Calculations on monoclinic FeCo₄Ni₈ (space group C2/m) with r2SCAN yield an electronic DOS in a window of about ±0.4 eV centered on the Fermi energy of 0.886 states/eV per atom, a spin polarization near the Fermi level of -68.14 % and a maximum atom-resolved spin moment of 3.026 μ_B. Calculations on orthorhombic PdFeOTe (space group Pmmn) (↑↑↓↓ spin order) with PBEsol+SOC yield an electronic DOS in a window of about ±0.4 eV centered on the Fermi energy of 0.854 states/eV per atom, a maximum atom-resolved spin moment of 2.793 μ_B, a maximum absolute local orbital moment of 0.094 μ_B and an energy difference E − E(ferromagnetic start) of 132.1 meV per Fe atom. With GFN1-xTB (tight binding), we obtain for Si2CGe (space group Cmm2) an electronic DOS in a window of about ±0.4 eV centered on the Fermi energy of 0.057 states/eV per atom. With vdW-DF2, we obtain for orthorhombic HfZrTi₂Nb₄Ge₄ (space group Amm2) (+2% strain applied along the [100] axis) an electronic DOS in a window of about ±0.4 eV centered on the Fermi energy of 0.597 states/eV per atom. With MS-B86bl, we obtain for tetragonal LaMnAl₆ (space group P4/mmm) (AFM, alternating (110) planes) an electronic DOS in a window of about ±0.4 eV centered on the Fermi energy of 0.470 states/eV per atom and a maximum atom-resolved spin moment of 2.539 μ_B. With HSE06, we obtain for trigonal Ba₃Ta₂CrO₉ (space group P3̄m1) (+2% strain applied along the [0001] axis) an electronic DOS in a window of about ±0.4 eV centered on the Fermi energy of 0.108 states/eV per atom, a spin polarization near the Fermi level of -89.71 % and a maximum atom-resolved spin moment of 2.452 μ_B. With r2SCAN, we obtain for orthorhombic Nb₂Ga₃Si (space group Fddd) an electronic DOS in a window of about ±0.4 eV centered on the Fermi energy of 0.401 states/eV per atom. Calculations on monoclinic Nb₄CoNi₃Si₄ (space group Pm) with PBEsol yield an electronic DOS in a window of about ±0.4 eV centered on the Fermi energy of 0.610 states/eV per atom. With HSE06, we obtain for cubic Co₅NiSe₈ (space group F4̄3m) (lattice parameters set to Co₅NiS₈ values) an electronic DOS in a window of about ±0.4 eV centered on the Fermi energy of 0.303 states/eV per atom. With vdW-DF3-opt2, we obtain for triclinic C₄N₅O₃ (space group P1̄) (4.5 GPa) an electronic DOS in a window of about ±0.4 eV centered on the Fermi energy of 0.185 states/eV per atom. Calculations on Hf4VSSe9 (space group P3m1) with rVV10 yield an electronic DOS in a window of about ±0.4 eV centered on the Fermi energy of 0.281 states/eV per atom, a spin polarization near the Fermi level of 61.08 % and a maximum atom-resolved spin moment of 1.347 μ_B. Calculations on orthorhombic TaMoWReSe₈ (space group Pmm2) with vdW-DF yield an electronic DOS in a window of about ±0.4 eV centered on the Fermi energy of 0.509 states/eV per atom. Calculations on trigonal Sn₂WMoSe₈ (space group P3m1) ([0001]–[11̄00] shear strain: +2.25%) with rev-vdW-DF2 yield an electronic DOS in a window of about ±0.4 eV centered on the Fermi energy of 0.295 states/eV per atom, an elastic strain energy of 0.294 meV atom⁻¹ and a shearing stress of 0.176 GPa. Calculations on monoclinic UIr (space group P2₁/c) with PBEsol yield an electronic DOS in a window of about ±0.4 eV centered on the Fermi energy of 2.445 states/eV per atom, a spin polarization near the Fermi level of 41.30 % and a maximum atom-resolved spin moment of 1.135 μ_B. Experiment gives it an ordered moment of 0.6 μB (for U). With PBEsol, we obtain for hexagonal TaCu₃Al₂ (space group P6₃/mmc) an electronic DOS in a window of about ±0.4 eV centered on the Fermi energy of 0.350 states/eV per atom, an isotropic shear modulus μ (Hill approximation) of 65.09 GPa, an isotropic Young's modulus in the Voigt–Reuss–Hill (VRH) scheme of 171.7 GPa, an elastic modulus C11 of 270.4 GPa, an elastic modulus C12 of 131.7 GPa and an elastic modulus C13 of 83.51 GPa. With LDA, we obtain for cubic Zr₄Cu₃Ni₅Sn₄ (space group P4̄3m) (lattice parameters set to Zr₄Ni₅Ag₃Sn₄ values) an electronic DOS in a window of about ±0.4 eV centered on the Fermi energy of 0.395 states/eV per atom. With PBEsol, we obtain for Zn8S3Se4Te (space group P4/mmm) (remark: doubtful) an electronic DOS in a window of about ±0.4 eV centered on the Fermi energy of 0.294 states/eV per atom. With PBEsol, we obtain for cubic Sr₆TaSe₈ (space group Fm3̄m) an electronic DOS in a window of about ±0.4 eV centered on the Fermi energy of 0.441 states/eV per atom. Calculations on orthorhombic RuIr₃O₈ (space group Immm) with PBEsol yield an electronic DOS in a window of about ±0.4 eV centered on the Fermi energy of 0.468 states/eV per atom. Calculations on tetragonal CrSn₂O₆ (space group P4₂/mnm) (-2.4% uniaxial deformation along [110], cell otherwise fixed) with LDA yield an electronic DOS in a window of about ±0.4 eV centered on the Fermi energy of 0.252 states/eV per atom, a spin polarization near the Fermi level of 99.49 % and a maximum atom-resolved spin moment of 1.925 μ_B. Calculations on monoclinic Ni₂AgS₄ (space group P2/m) (biaxially strained by -2.4% in the (001) plane, cell otherwise fixed) with PBEsol yield an electronic DOS in a window of about ±0.4 eV centered on the Fermi energy of 0.401 states/eV per atom, an elastic strain energy of 13.59 meV atom⁻¹ and an average in-plane stress (σxx + σyy)/2 (tensile > 0) of -5.539 GPa. With PBEsol, we obtain for tetragonal MnCu₇ (space group I4/mmm) an electronic DOS in a window of about ±0.4 eV centered on the Fermi energy of 0.436 states/eV per atom and a maximum atom-resolved spin moment of 3.585 μ_B. With PBEsol, we obtain for monoclinic V₇Ga₂O₆ (space group C2/m) (lattice parameters set to Ti₇Ga₂O₆ values) (remark: doubtful) an electronic DOS in a window of about ±0.4 eV centered on the Fermi energy of 0.793 states/eV per atom. Calculations on Fe3PO7 (space group R3m) (on the lattice of Ni3PO7) with vdW-DF2 yield an electronic DOS in a window of about ±0.4 eV centered on the Fermi energy of 0.682 states/eV per atom, a spin polarization near the Fermi level of -22.26 % and a maximum atom-resolved spin moment of 1.383 μ_B. Experiment gives unstrained Fe3PO7 (rhombohedral, non-centrosymmetric, R3m) an ordered moment of 4.3 μB (powder, for Fe). With BEEF-vdW, we obtain for tetragonal Fe₂ZnAl (space group I4/mmm) (ferromagnetic order) an electronic DOS in a window of about ±0.4 eV centered on the Fermi energy of 0.650 states/eV per atom, a spin polarization near the Fermi level of -53.89 % and a maximum atom-resolved spin moment of 2.368 μ_B. With BEEF-vdW, we obtain for orthorhombic TaIn₂O₄ (space group Imma) an electronic DOS in a window of about ±0.4 eV centered on the Fermi energy of 0.182 states/eV per atom. Calculations on NbNiPt (space group Pma2) (on the lattice of NbCuNi) with HISS yield an electronic DOS in a window of about ±0.4 eV centered on the Fermi energy of 0.769 states/eV per atom. Calculations on trigonal Sn₃Si₄C₅ (space group P3m1) (lattice parameters set to Ge₃Si₄C₅ values) with MS-B86bl yield an electronic DOS in a window of about ±0.4 eV centered on the Fermi energy of 0.251 states/eV per atom. With mBEEF, we obtain for monoclinic Ti₆C₅N (space group C2/m) an electronic DOS in a window of about ±0.4 eV centered on the Fermi energy of 0.180 states/eV per atom. Calculations on rhombohedral BaPb₃ (space group R3̄m) (-1.6% (0001) biaxial strain) with r2SCAN yield an electronic DOS in a window of about ±0.4 eV centered on the Fermi energy of 0.465 states/eV per atom, an elastic strain energy of 4.078 meV atom⁻¹ and an average in-plane stress (σxx + σyy)/2 (tensile > 0) of -1.093 GPa. Calculations on monoclinic IrSb₃Se₃S₅ (space group Cm) with LDA yield an electronic DOS in a window of about ±0.4 eV centered on the Fermi energy of 0.407 states/eV per atom. Calculations on orthorhombic Pt₂Ni₃TiAl₆ (space group Amm2) with r2SCAN yield an electronic DOS in a window of about ±0.4 eV centered on the Fermi energy of 0.435 states/eV per atom.